DFT results

ordered Ag₂Te₀.₅SeS₁.₅ (C2/m)
functional: LAK
atomic volume: 22.2 Å^3/atom

Se (selenium) (Pm-3m)
functional: r2SCAN
atomic volume: 22.3 Å^3/atom
experiment: Se (P21/c): volume 29.25 Å³/atom (150 K, diffraction)